[r2SCAN+SOC] BaPdZn₂In in Imm2, under 2 GPa: calculated band gap Eg = 0.0 eV
[optB88-vdW] SrCd₂F₆ in P-31m: calculated band gap Eg = 4.0 eV
[r2SCAN] ZrTiGe₂O₈ in Immm: calculated band gap Eg = 1.9 eV
[HSE12] Rb2CdF4 in I4/mmm: calculated band gap Eg = 6.5 eV
[LDA] Hf₂CuSn in P4/mmm: calculated band gap Eg = 0.0 eV
[HSE06] Lu₃SnC in Pm-3m, with the lattice vectors of Sc₃SnC: calculated band gap Eg = 0.0 eV
[r2SCAN+rVV10] Mo₂CoB₂ in Immm, under biaxial strain of +1% in the (001) plane: calculated band gap Eg = 0.0 eV
[r2SCAN] GaAlB2P4 in Amm2, on the lattice of GaAlB2As4: calculated band gap Eg = 1.2 eV
[evGW0@r2SCAN] hexagonal La₂O₃, shear strain of +2.4% between the [0001] and [11-20] directions: calculated band gap Eg = 5.7 eV; vs experiment: unstrained La2O3 (P-3m1): band gap = 6.0 eV (indirect, approximate)
[SG4] Ge₃Si₂C in P3m1, under biaxial strain of -0.5% in the (10-10) plane: calculated band gap Eg = 0.0 eV
[r2SCAN] ZnTiO₃ in Pnma, with the lattice vectors of ZnZrO₃ (remark: doubtful: a control may not isolate what it is meant to, or may not be quite as described): calculated band gap Eg = 2.5 eV; vs experiment: unstrained ZnTiO3 (R-3): band gap = 3.1 eV
[HSEsol] SrAgP in P6₃/mmc: calculated band gap Eg = 0.8 eV
[PBEsol0] wurtzite CdTe, under biaxial strain of +0.75% in the (11-20) plane: calculated band gap Eg = 1.8 eV; vs experiment: CdTe (P63mc): band gap = 1.47 eV (film, UV-Vis absorption)
[LAK] TiV₄W in F-43m: calculated band gap Eg = 0.0 eV
[HSE06] CO₂ in Pna2₁: calculated band gap Eg = 9.9 eV
[r2SCAN+rVV10] MnHgSeTe in P3m1 (remark: not the ground state): calculated band gap Eg = 0.0 eV
[HSE06] BaSr3Pt2I2 in Pm: calculated band gap Eg = 0.0 eV
[PBEsol] Mn₂CoAl in F-43m (remark: doubtful): calculated band gap Eg = 0.0 eV
[LDA] Ti₄S₅Te₃ in P3m1, with the lattice vectors of Sn₄S₅Te₃: calculated band gap Eg = 0.0 eV
[r2SCAN+SOC] V₆CN₂ in P-31m: calculated band gap Eg = 0.0 eV
[WC] MgCdSe₂ in P-4m2: calculated band gap Eg = 1.4 eV
[SCAN+rVV10] Cs₂TaF₄ in Fmmm: calculated band gap Eg = 0.0 eV
[mTASK] Rb2LiSbCl6 in Fm-3m: calculated band gap Eg = 4.3 eV
[r2SCAN] K₂SnSe₃ in P-1, (001) in-plane biaxial strain of -1.5%, no out-of-plane cell relaxation: calculated band gap Eg = 2.1 eV